DFT results

At the GFN1-xTB (tight binding) level, Ti₂Ge₅C₇ (space group R3m) (-2.4% isotropic strain within the (0001) plane) shows a volume per atom of 12 Å^3/atom.
According to PET-MAD-S 1.6 (machine-learned potential), ZnHg₂SSe₂ (space group P3m1) (remark: without LO-TO splitting) has an ω_max(Γ) of 311 1/cm.
According to HSE03, BaHgAsH (space group P4/nmm) (remark: doubtful: it relaxed to a cell whose proportions differ from the given one's by over 8%; without LO-TO splitting) has an ω_max(Γ) of 763 1/cm.
At the r2SCAN+SOC level, Ti₂VSe₄Te₂ (space group C2/m) shows a calculated bandgap of 0.0 eV.
At the DFT-HSE06 level, AuNa₄Cl₃ (space group Pm3̄m) shows a formation enthalpy of -1.4 eV/atom.
According to DFT-PBEsol, InZnLaSr (space group F4̄3m) has a density of states N(E) averaged over approximately EF ± 0.2 eV of 0.731 states/eV per atom, a Fermi-surface average of vF of 3.037 10⁵ m/s, a GH of 23.08 GPa, an E_VRH of 58.44 GPa, a C11 of 62.37 GPa and a C12 of 31.17 GPa.
According to DFT-HSE06, WMgSe₄ (space group C2/c) has a calculated bandgap of 0.6 eV.
According to DFT-r2SCAN, WMo₂Ti₃B₆ (space group C2) has a mean bond length between the Ti site and its 7 nearest neighbours of 2.355 angstrom.
At the DFT-PBEsol level, SnBa₃N (space group Pm3̄m) shows a density of states N(E) averaged over approximately EF ± 0.2 eV of 1.313 states/eV per atom, a Drude plasma energy ħω_p averaged over directions of 3.011 eV and a direction-averaged resistivity scaling figure of merit (ρ0λ) of 15.59 10⁻¹⁶ Ω m².
At the DFT-r2SCAN level, KSbS₂ (space group C2/c) (uniaxial strain ∥ [010]: +1.5%) shows a lattice constant a of 8.800 angstrom, a lattice parameter b of 9.339 angstrom, a cell parameter along the c axis of 6.895 angstrom, a density ρ of 3.104 g cm⁻³, a mean nearest-neighbour distance of 2.636 angstrom and a d_min(S–first shell) of 2.437 angstrom. Experiment gives KSbS2 (C2/c) a = 8.75, b = 8.98, c = 6.84 Å (on the paper's own axes). Experiment gives unstrained KSbS2 (monoclinic, C2/c) a density of 3.26 g/cm³ (X-ray density).
According to DFT-PBEsol, GaFe₅ (space group Cmmm) (-0.8% isotropic strain within the (001) plane) has a magnetization M of 1.8 μ_B/atom.
According to PET-OMAD-S (machine-learned potential), RuSi (space group Pnma) (remark: without LO-TO splitting) has an ω_max(Γ) of 440 1/cm.
At the BEEF-vdW level, Zn₃AuPt₂ (space group P4/mmm) (at 3 gigapascals) shows a minimum optical phonon frequency ω_min at the Γ point (imaginary modes negative) of 43.38 1/cm.
According to PET-OMat-S (machine-learned potential), Ni₃MoNb₂Ti₆ (space group Cmmm) has a volume per atom of 15 Å^3/atom.
According to vdW-DF2, Mo₂WS₅Se (space group P3m1) has a volume per atom of 21 Å^3/atom.
According to DFT-PBEsol, Ca4SeTe3 (space group Cmmm) has a vt (polycrystal) of 2.503 km/s and a Debye temperature ΘD from the average sound velocity of 266.6 K.
At the DFT-r2SCAN level, Hg₃La₂Sr (space group P4/mmm) shows a formation enthalpy of -0.6 eV/atom.
At the DFT-HSE06 level, Sr₃BaCl₄Br₄ (space group I4mm) shows a volume per atom of 32 Å^3/atom.
According to PET-OMat-S (machine-learned potential), MnSr₂TeO₆ (space group Fm3̄m) (remark: not the ground state) has a volume per atom of 14 Å^3/atom.
According to LDA+SOC, LaCr2SiGeC (space group P4mm) (remark: doubtful: it includes the strain energy of another functional's geometry) has an alloy formation enthalpy from the P4/mmm parent compounds LaCr₂Si₂C and LaCr₂Ge₂C of 23.64 meV atom⁻¹.
At the DFT-r2SCAN level, ordered HgSe₀.₃₇₅Te₀.₆₂₅ (space group P3m1) shows a density ρ of 7.731 g cm⁻³, a mean nearest-neighbour distance of 2.752 angstrom, a lattice constant a of 4.544 angstrom, a cell parameter along the c axis of 29.78 angstrom and a mean bond length between the Hg site and its 4 nearest neighbours of 2.787 angstrom.
According to r2SCAN+SOC, ordered TiGe₀.₂₅Si₁.₇₅ (space group P4mm) has a volume per atom of 14 Å^3/atom.
According to PET-MAD-S 1.6 (machine-learned potential), Sn₂NaCsCl₆ (space group R3) has a minimum optical phonon frequency ω_min at the Γ point (imaginary modes negative) of 39.17 1/cm.
At the DFT-PBEsol level, RhMnTiGe (space group F4̄3m) shows a GH of 107.7 GPa, an E_VRH of 279.0 GPa, a C11 of 376.6 GPa, a C12 of 152.9 GPa and a C44 of 105.0 GPa.